2H-WSSe was studied in PBE+D3(BJ), where its V/N equals 19 Å3/atom. Measurements on Re (P63/mmc) find a volume of 14.71 Å³/atom (diffraction). hcp Re in P63/mmc was studied in DFT-r2SCAN, where its V/N equals 15 Å3/atom. CsPd2O3 in R-3m was studied in DFT-PBEsol, where its V/N equals 18 Å3/atom. NbMnFe4 in P-6m2 was studied in DFT-PBE, where its V/N equals 13 Å3/atom. Within DFT-PBEsol, ordered Sc0.75Ga0.25N in C2/m is found to have a V/N of 11 Å3/atom. Cu6SbAsS8 in Pm (+1.2% isotropic strain within the (100) plane) was studied in DFT-PBE, where its V/N equals 20 Å3/atom. In experiments on unstrained SiO2 (P6222), the volume is 13.23 Å³/atom (diffraction). Within non-SCC DFTB (tight binding), high quartz (SiO2) (-1% isotropic strain within the (11-20) plane) is found to have a V/N of 13 Å3/atom. Within DFT-PBEsol, InGaAsSb in Pmm2 (+1.6% isotropic strain within the (100) plane) is found to have a V/N of 29 Å3/atom. Within PET-OMat-S (machine-learned potential), ordered Al0.5In1.5O3 in R3 (-1.6% isotropic strain within the (0001) plane) is found to have a V/N of 12 Å3/atom. Within DFT-PBE, CuZnS2 in Pmc21 (uniaxial strain ε = -0.75% along [100]) is found to have a V/N of 19 Å3/atom. SnIn in C2/m was studied in vdW-DF2, where its V/N equals 34 Å3/atom. Within DFT-PBE, PdFe in R-3m is found to have a V/N of 14 Å3/atom.